Computed values

Calculations on MnPtSe2 (P-3m1, trigonal) with DFT (PBE) yield an enthalpy of formation of -0.2 eV atom⁻¹.
When SnNi3 (MgCd3 type, P63/mmc) is measured, the formation enthalpy is -24.6 kcal/mol (298 K). With MACE-MPA-0 (machine-learned potential), we obtain for L12 SnNi3 (Pm-3m, cubic) an enthalpy of formation of -0.2 eV atom⁻¹.
With WC, we obtain for TaGe (P63/mmc, hexagonal) a density of states N(E) averaged over approximately E_F ± 0.2 eV of 0.900 states/eV per atom and a mean Fermi velocity ⟨v_F⟩ of 3.766 10⁵ m/s.
With PBE+D3(BJ), we obtain for Ta2SiS2 (R-3m, rhombohedral) a length of lattice vector a of 3.503 Å, a c of 25.66 Å, a ρ of 8.295 g/cm^3, an average nearest-neighbour interatomic distance of 2.500 Å, a shortest Ta–X distance (X in the first shell) of 2.493 Å and a longest center-to-vertex distance in the Ta coordination polyhedron of 2.510 Å.
Calculations on Ge6SiC5 (Cm, monoclinic) (8 GPa) with DFT (LDA) yield a calculated band gap of 0.0 eV.
With rVV10, we obtain for AlBN2 (P-6m2, hexagonal) an enthalpy of formation of -0.5 eV atom⁻¹.
Calculations on CdZnTe2 (P3m1) (-0.75% biaxial strain in the (0001) plane) with mBJ yield a hole effective mass m_h* harmonically averaged over directions of 0.375 m_e.
When BaS (Fm-3m) is measured, the static permittivity is 11.3. Calculations on rock-salt BaS (Fm-3m) with DFT (PBE) yield a static dielectric constant of 15.
With PW91, we obtain for B11 TiAg (P4/nmm, tetragonal) (+1.5% biaxial strain in (001), no Poisson relaxation) a density of states N(E) averaged over approximately E_F ± 0.2 eV of 0.463 states/eV per atom, an E(ε) − E(0) of 5.831 meV/atom and an average in-plane stress (σ_xx + σ_yy)/2 (tensile > 0) of 3.427 GPa.
With HSE06@PBE, we obtain for InGa3Te2Se2 (P3m1) (+1% uniaxial strain along [0001]) (remark: doubtful: the step to a band edge, which was taken from another method's bands, may not hold here) a calculated band gap of 0.3 eV.
Calculations on γ-TiAl (P4/mmm, tetragonal) (-1.2% (100) biaxial strain) with MEAM (force field) (remark: without LO-TO splitting) yield a highest Γ-point phonon frequency of 397 cm-1.
Calculations on GeHf5N8 (I-4, tetragonal) with DFT (PBE) yield an enthalpy of formation of -1.2 eV atom⁻¹.
Calculations on InGa3Se3S (P3m1, trigonal) (3 GPa) with PET-OMat-S+D3(BJ) (machine-learned potential) yield a lowest Γ-point phonon frequency excluding acoustic modes (imaginary reported as negative) of 31.24 cm-1.
Calculations on MgSnGe2O4 (I4mm, tetragonal) with r2SCAN0 yield a calculated E_g (direct) of 2.958 eV.
With DFT (PBEsol), we obtain for InTaSb2O (C2/m, monoclinic) (12 GPa) (remark: doubtful) a density of states N(E) averaged over approximately E_F ± 0.2 eV of 0.104 states/eV per atom.
Measurements on unstrained CuAlS2 (I-42d) find an electron mass of 0.12 m_e (single crystal, exciton reflectivity analysis). With DFT (PBE), we obtain for CuAlS2 (I-42d, tetragonal) (at the lattice parameters of CuAlSe2) a CBM effective mass of 0.16 m_e.
With SevenNet-l3i5 (machine-learned potential), we obtain for PtMn (R-3m, rhombohedral) (remark: not the ground state; doubtful: it relaxed to a cell whose proportions differ from the given one's by over 8%) an E − E(P4/mmm) of 396.0 meV/atom.
With r2SCAN+rVV10, we obtain for ZnSn3O4 (P4mm, tetragonal) a hole effective mass m_h* harmonically averaged over directions of 0.845 m_e.
When Ru (P63/mmc) at ambient pressure is measured, a = 2.71 Å (surface lattice constant of (0001)). When Ru (close-packed hexagonal, P63/mmc) at ambient pressure is measured, the density is 12.37 g/cm³ (298 K). Calculations on hcp Ru (P63/mmc) (at 2.5 GPa) with DFT (PBEsol) yield a length of lattice vector a of 2.685 Å, a c of 4.233 Å, a ρ of 12.70 g/cm^3, an average nearest-neighbour interatomic distance of 2.624 Å, a shortest Ru–X distance (X in the first shell) of 2.624 Å and a longest center-to-vertex distance in the Ru coordination polyhedron of 2.685 Å.
With DFT (PBEsol), we obtain for Mn3Ni3Sn2 (Amm2, orthorhombic) (-2.4% (001) biaxial strain) a longest center-to-vertex distance in the Ni coordination polyhedron of 2.973 Å and an out-of-plane strain normal to (001) of 2.534 %.
With PET-OMAD-S (machine-learned potential), we obtain for WZ AlAs an elastic stiffness c44 of 29.52 GPa.
Calculations on PbSrZr2O6 (I-42m) with DFT (PBE) yield a lowest Γ-point phonon frequency excluding acoustic modes (imaginary reported as negative) of -91.01 cm-1.
Calculations on MnFePd6 (Fm-3m, cubic) with PET-OMat-S (machine-learned potential) yield a lowest Γ-point phonon frequency excluding acoustic modes (imaginary reported as negative) of 59.74 cm-1.
With PBE+U, we obtain for La8Mn4O17 (C2, monoclinic) an atomic volume of 14 A^3/atom.
Measurements on GaAs (F-43m) find a volume of 22.59 Å³/atom (diffraction). With PET-OMAD-S+D3(BJ) (machine-learned potential), we obtain for ZB GaAs an atomic volume of 22 A^3/atom.
With AM05, we obtain for a sheet of SrZrTe6 (remark: doubtful) a workfunction of 4.4 eV.
With PBE+D3(BJ), we obtain for Mo3WS5Se3 (P3m1, trigonal) (+1.6% biaxial strain in (0001), no Poisson relaxation) an E(ε) − E(0) of 7.179 meV/atom and an average in-plane stress (σ_xx + σ_yy)/2 (tensile > 0) of 4.021 GPa.
With revPBE, we obtain for TiPdNi2Si4 (Pm, monoclinic) an atomic volume of 14 A^3/atom.
With DFT (LDA), we obtain for Sc2GaAlO6 (P-6m2) (-3% biaxial strain in the (0001) plane, other dimensions held) a hole effective mass m_h* harmonically averaged over directions of 1.138 m_e, an E(ε) − E(0) of 33.11 meV/atom and an average in-plane stress (σ_xx + σ_yy)/2 (tensile > 0) of -17.73 GPa.
With PET-OMat-S+D3(BJ) (machine-learned potential), we obtain for As2Se3 (C2/m, monoclinic) (remark: without LO-TO splitting) a highest Γ-point phonon frequency of 246 cm-1.
With HSEsol, we obtain for Mn2ZnS3 (Immm, orthorhombic) (remark: not the ground state) a largest local spin magnetic moment μ_spin of 4.358 Bohr magnetons.
With AM05, we obtain for Ga2Al3As5 (I-4m2, tetragonal) (+1.6% (001) biaxial strain) a calculated band gap of 0.7 eV.